Calculated properties

We ran hybrid DFT (HSE06) on CuMg2Ti (I4/mmm) and found that its density of states within about 0.2 eV of the Fermi energy is 0.406 states/eV per atom.

We ran DFT (PBEsol) on TaHfWMo (F-43m) and found that its density of states within about 0.2 eV of the Fermi energy is 1.119 states/eV per atom, its average electron speed at the Fermi level is 5.655 10⁵ m/s, its G_VRH is 65.21 GPa, its isotropic Young's modulus in the Voigt–Reuss–Hill (VRH) scheme is 177.8 GPa, its stiffness matrix element C11 is 311.5 GPa and its stiffness matrix element C12 is 170.0 GPa.

We ran hybrid DFT (HSE06) on CaIrSn (P4/nmm) ((001)-plane biaxial strain: +3%) and found that its density of states within about 0.2 eV of the Fermi energy is 0.386 states/eV per atom, its energy relative to the unstrained structure is 22.55 meV per atom and its mean in-plane stress (negative in compression) is 4.954 GPa.

When Se2Te (C2) (-0.8% strain applied along the [010] axis) is calculated with optPBE-vdW (remark: doubtful: it relaxed to a cell whose proportions differ from the given one's by over 8%), the lowest optical-branch frequency at the BZ center (negative for an imaginary mode) is 99.77 cm⁻¹.

When SSeTe4Zr3 (P3m1) ((0001)-plane biaxial strain: -2%) is calculated with hybrid DFT (HSE06), the computed VBM–CBM gap is 0.00 eV.

When CoPd8 (I4/mmm) is calculated with DFT (PBEsol), the density of states within about 0.2 eV of the Fermi energy is 1.483 states/eV per atom, the electron spin polarization in an energy window around E_F is -50.60 %, the G_VRH is 70.67 GPa, the isotropic Young's modulus in the Voigt–Reuss–Hill (VRH) scheme is 190.1 GPa, the stiffness matrix element C11 is 319.6 GPa and the stiffness matrix element C12 is 119.4 GPa.

We ran hybrid DFT (HSE06) on AgY2 (I4/mcm) and found that its volume per atom is 28.3 Å³/atom.

When CaS4Se2Zn5 (P3m1) is calculated with DFT (PBEsol), the E_form is -0.88 eV atom⁻¹.

When Nb2CSi (Pmm2) (on the lattice of W2CSi) is calculated with hybrid DFT (HSE06), the computed VBM–CBM gap is 0.00 eV.

We ran BEEF-vdW on Bi2Te3 (C2/m) and found that its volume per atom is 37.5 Å³/atom. In experiments on Bi2Te3 (R-3m), the volume is 33.95 Å³/atom (diffraction).

When BaO6Sb2 (P4/mmm) ((001)-plane biaxial strain: -1%) is calculated with DFT (r2SCAN), the ε_⊥ (normal to the (001) plane) is 0.698 %.

We ran DFT-LDA on Ga2NiSe4 (I-42m) (remark: doubtful: it includes the strain energy of another functional's geometry) and found that its E_form is -0.38 eV atom⁻¹.

When BiO2SeY (Cmcm) is calculated with hybrid DFT (HSE06), the computed VBM–CBM gap is 2.27 eV.

We ran DFT (r2SCAN) on BiS4Ta (I41/a) (remark: doubtful) and found that its mean high-frequency relative permittivity is 12.03 and its orientationally averaged refractive index in the long-wavelength limit is 3.468.

We ran DFT (PBEsol) on AgCNS (Pnnm) (+1.5% biaxial strain in the (001) plane) and found that its energy relative to the unstrained structure is 0.628 meV per atom and its mean in-plane stress (negative in compression) is 0.321 GPa.

We ran hybrid DFT (HSE06) on CsMg2NaP2 (P4mm) and found that its computed smallest valence-to-conduction band gap at the same k-point is 1.986 eV.

When Cu3PTe4 (P-43m) is calculated with hybrid DFT (HSE06), the incompressibility is 55 GPa.

When AgCl5K4 (R-3m) is calculated with hybrid DFT (HSE06), the average electron effective mass is 0.62 m₀.

We ran GAM on CTiZr (P3m1) and found that its E_form is -0.17 eV atom⁻¹.

We ran SevenNet-l3i5 (machine-learned potential) on Hf2RhRu (Fm-3m) (remark: without LO-TO splitting) and found that its ω_max(Γ) is 103 cm⁻¹.

When GeLiNaSe4Zn (Pc) is calculated with r2SCAN50, the computed VBM–CBM gap is 5.18 eV.

We ran hybrid DFT (HSE06) on BiPb2Sr (P4/mmm) ((110)-plane biaxial strain: -1.6%) and found that its volume per atom is 31.2 Å³/atom.

We ran r2SCAN+D3(BJ)-ATM on Ba2H6Os (Fm-3m) and found that its volume per atom is 14.3 Å³/atom.

We ran DFT (r2SCAN) on Br4Cu2KLi (I222) (-0.5% strain applied along the [010] axis) and found that its volume per atom is 27.8 Å³/atom.

When Br2Cs4FH (P2/m) is calculated with DD-RSH-CAM, the computed VBM–CBM gap is 6.14 eV.

When NaLaAuBi (F-43m) is calculated with DFT (r2SCAN), the a is 7.625 angstrom, the calculated density is 8.508 g/cm³ and the ⟨d_NN⟩ is 3.302 angstrom.

We ran DFT (PBEsol) on Pb4Se3Te (C2/m) and found that its E_form is -0.49 eV atom⁻¹.

When La3SbBiAs (C2/c) (at 1 GPa) is calculated with HISS+SOC, the density of states within about 0.4 eV of the Fermi energy is 0.114 states/eV per atom.

When GaSbNAs (Pmn21) is calculated with DFT (r2SCAN), the E_form is 0.20 eV atom⁻¹.

We ran MACE-MPA-0 (machine-learned potential) on CaEuLa2Mg2 (I4/mmm) and found that its volume per atom is 34.7 Å³/atom.

We ran LDA+U on F6GeNi (R-3) and found that its net magnetic moment μ is 0.25 μB/atom.

We ran DFT (r2SCAN) on Ba2Nb2O7 (C2/m) and found that its average Ba-site bond length (6 nearest neighbors) is 2.679 angstrom.